Computed values

compound	space group	case	theory	remark	calculated smallest valence-to-conduction band gap at the same k-point [eV]	observed
sodium hexachloroniobate	-	two-dimensional crystal, biaxial strain ε_∥ = -1.5%	HSE06@PBE	-	3.980	-
TaLi5O5	C2/m, monoclinic	ε_[100] = +0.8%, uniaxial	HSE06	-	5.364	-
NbK3O8	I-42m, tetragonal	-	RPBE	-	3.008	-
tetragonal strontium magnesium tungstate	-	-	BLYP	-	3.107	band gap = 3.6 eV (powder, diffuse reflectance)
Ga4SiO8	C2/m	at 1.5 GPa	HSE06@PBE	-	4.574	-
AlLaSc2O6	R3, rhombohedral	-	PBE0	-	6.670	-
ZnCdMgO3	P3m1, trigonal	+2% (11-20) biaxial strain, out-of-plane dimension fixed	LDA	-	0.805	-
HgCs2Se	Fm-3m, cubic	using the Cs2HgTe cell parameters	GW (G0W0@LDA)	-	2.732	-
ordered MoS0.5SeTe0.5	P3m1, trigonal	at a pressure of 8 GPa	PBE0	-	2.245	-
ordered GaTe0.5Se0.5	-	two-dimensional crystal	LDA	-	1.137	-
Sn3Si2GeS12	P1	-	HSE06@PBE	-	2.576	-
ordered W0.75Mo0.25Se2	Pmm2, orthorhombic	+3% [010] uniaxial strain, lateral dimensions fixed	HSE06@PBE	-	1.528	-
Zr3Si3N8	Imm2	-	PBE	-	1.313	-
Al2Ga3InP6	P-4m2, tetragonal	-3% (110) biaxial strain, out-of-plane dimension fixed	LDA	-	1.085	-
ordered Al0.25Ga0.75Sb	P-43m, cubic	-	HSE06	-	0.613	-
fluorite titanium dioxide	Fm-3m, cubic	-	PBE	-	1.808	TiO2 (anatase, I41/amd): smallest direct gap = 3.5 eV
ordered Hf0.75Ti0.25O2	Pmm2, orthorhombic	using the Hf3ZrO8 cell parameters	PBE	-	2.685	-
SnGe2SeTe2	Cm	-	HSE06@PBE	-	0.666	-
cadmium metastannate	C2/m, monoclinic	-	HSE06@PBE	-	2.050	CdSnO3 (Pnma): band gap = 3.0 eV (powder)
potassium trisulfide	Cmc21, orthorhombic	-	HSE06@PBE	-	2.363	-
half-Heusler NiTiSi	-	-	PBEsol	-	1.255	-
cubic ZrO2	Fm-3m	at 12 GPa	HSE06	-	5.697	ZrO2 (monoclinic, P21/c) at ambient pressure: smallest direct gap = 5.3 eV (electron energy loss spectroscopy)
monoclinic GaAlO3	C2/m	-	PBE+D3(BJ)	-	3.578	GaAlO3 (alloy, R-3c): band gap = 6.45 eV (film, XPS energy-loss onset)
Zn5CdO6	Cm, monoclinic	+1.6% (100) biaxial strain	AM05	-	0.580	-
lonsdaleite (carbon)	-	at a pressure of 6 GPa	PBE0@PBE	-	7.011	C (diamond, Fd-3m) at ambient pressure: smallest direct gap = 7.3 eV (298 K)
orthorhombic BTO	-	+1.2% (001) biaxial strain	PBE0	-	4.801	unstrained BaTiO3 (P4mm): smallest direct gap = 3.05 eV (298 K, optical absorption)
CdKSb	P4/nmm, tetragonal	ε_[110] = -0.75%, uniaxial	r²SCAN+SOC	doubtful: the gap is so narrow that the bands may be crossed or inverted	0.029	-
Janus SnSSe	-	+3.6% [11-20] uniaxial strain, lateral dimensions fixed	GW (G0W0@PBE)	-	1.425	-
platinum diselenide	-	two-dimensional crystal, biaxial strain ε_∥ = +4.8%	GFN1-xTB (tight binding)	-	0.838	-
corundum-type gallium(III) oxide	-	at a pressure of 15 GPa	r2SCAN	-	4.348	Ga2O3 (α (corundum), R-3c) at ambient pressure: smallest direct gap = 5.3 eV
ordered GaP0.75As0.25	P-4m2, tetragonal	-	HSE06@PBE	-	2.122	-
GeSi2N4	Pm, monoclinic	+2% (001) biaxial strain	HSE06@PBE	-	4.710	-